Calculated properties

[PBEsol] La2Ni3MnSi4 in P-4m2: volume per atom = 15.9 Å³ per atom
[r²SCAN] CaYIr2Ga in Imm2: volume per atom = 20.2 Å³ per atom
[r²SCAN] IrCo2 in P-6m2 (remark: not the ground state; doubtful): volume per atom = 12.3 Å³ per atom
[LDA+U] L12 TbTl3 (remark: not the ground state): volume per atom = 24.6 Å³ per atom [experimental value: volume = 25.66 Å³/atom (diffraction)]
[r²SCAN] PdAsO4 in I41md: volume per atom = 10.5 Å³ per atom
[BEEF-vdW] MoNbSe4 in Pmma: volume per atom = 22.8 Å³ per atom
[PBEsol] Ba4HfSnRu2O12 in R-3m: volume per atom = 14.2 Å³ per atom
[HSE06] ZnHfN2 in P3m1: volume per atom = 12.1 Å³ per atom
[r2SCAN+D3(BJ)-ATM] Ca3Ir2B in C2/c: volume per atom = 21.6 Å³ per atom
[PBEsol] half-Heusler ScPtSn: volume per atom = 21.2 Å³ per atom [experimental value: ScPtSn (P-62c): volume = 19.13 Å³/atom (diffraction)]
[LDA] LaCoC in P21/c: volume per atom = 14.9 Å³ per atom
[PBEsol] Ti6Si2CN2 in C2: volume per atom = 12.8 Å³ per atom
[PBEsol] MgMnP in P4/nmm: volume per atom = 14.1 Å³ per atom
[r²SCAN] WMoGe4 in P4/mmm: volume per atom = 15.0 Å³ per atom
[PET-MAD-S 1.6 (machine-learned potential)] Ti2Mo2Ru in I4/mmm: volume per atom = 15.4 Å³ per atom
[r²SCAN] Pd6CoAl2 in Fmmm: volume per atom = 14.2 Å³ per atom